Simulation summary

Calculations on LuScS₃ (Fddd) (nonmagnetic calculation) with r²SCAN yield a ΔH_f of -2.24 eV atom⁻¹. Calculations on SiAsTe₃ (P2/m) with r2SCAN+rVV10 yield a ΔH_f of -0.01 eV atom⁻¹. Calculations on Mg(OH)₂·3H₂O (Cc) with r2SCAN+rVV10 yield a ΔH_f of -1.32 eV atom⁻¹. With r2SCAN+U+rVV10, we obtain for MgGe(OH)₆ (P1) a ΔH_f of -1.58 eV atom⁻¹. Calculations on MgMnF4 (I41md) with r²SCAN yield a ΔH_f of -3.35 eV atom⁻¹. Calculations on LiBOF₂ (C222₁) with rev-vdW-DF2 yield a ΔH_f of -2.85 eV atom⁻¹. Calculations on Tm₂O₃ (R3̄c) with r²SCAN yield a ΔH_f of -3.95 eV atom⁻¹. Experiment gives Tm2O3 (cubic, Ia-3) a formation enthalpy of -1888.7 kJ/mol, or -3.915 eV/atom (298 K). Calculations on KLa₂Te₂ (P4/nmm) with r²SCAN yield a ΔH_f of -1.40 eV atom⁻¹. Calculations on SrWO₄ (I4̄2m) with PBE yield a ΔH_f of -2.60 eV atom⁻¹. Experimentally, SrWO4 (I41/a) has a formation enthalpy of -1639 kJ/mol (298 K, Barin's thermochemical tables). With r2SCAN+U, we obtain for V₂Cl₅F (Fdd2) a ΔH_f of -1.76 eV atom⁻¹. Calculations on TlSc5S8 (C2/m) with r²SCAN yield a ΔH_f of -2.01 eV atom⁻¹. Calculations on alpha-La₂S₃ with r2SCAN+rVV10 yield a ΔH_f of -2.54 eV atom⁻¹. Measurements on it find a formation enthalpy of -1184.1 kJ/mol (rhomb, 298 K). Calculations on Na₂Pb₃ (P4₁32) with r²SCAN yield a ΔH_f of -0.16 eV atom⁻¹. With PBE, we obtain for SrLaRh (P-3m1) a ΔH_f of -0.33 eV atom⁻¹. With PBE, we obtain for BaZnPb (P6₃/mmc) a ΔH_f of -0.42 eV atom⁻¹. Calculations on Sr₂LaInS₄ (P4/mmm) with r2SCAN+rVV10 yield a ΔH_f of -1.99 eV atom⁻¹. Calculations on NaWF₆ (Immm) with r2SCAN+U yield a ΔH_f of -2.90 eV atom⁻¹. As measured, NaWF6 (phase not stated) has a formation enthalpy of -2211 kJ/mol, or -2.864 eV/atom (single crystal). Calculations on CdNi₂F₆ (P4₂/mnm) with r2SCAN+U yield a ΔH_f of -2.34 eV atom⁻¹. Calculations on TiMnAl (Amm2) with r²SCAN yield a ΔH_f of -0.30 eV atom⁻¹. Calculations on Mn3BeAlSi4 (Fdd2) with PBE yield a ΔH_f of -0.36 eV atom⁻¹. With r²SCAN, we obtain for Ni2ZrSn (Fm-3m) a ΔH_f of -0.49 eV atom⁻¹. With PBE, we obtain for A15 V₃Si a ΔH_f of -0.47 eV atom⁻¹. In experiments on V3Si (Pm-3n), the formation enthalpy is -36 kcal/mol, or -0.39 eV/atom (298 K). With HSE06, we obtain for AlHTe (Pmn2₁) a ΔH_f of -0.32 eV atom⁻¹. With r²SCAN, we obtain for TlMnFeS₃ (C222₁) a ΔH_f of -0.70 eV atom⁻¹.